Computed values

Formula; Symmetry; experiment; Functional; Result
marcasite FeS2; Pnnm; volume 13.61 Å³/atom (diffraction); LDA; V/N 12.8 Å³/atom
ordered GaAs0.25P0.75; P-43m; -; PBEsol; B_0 81 GPa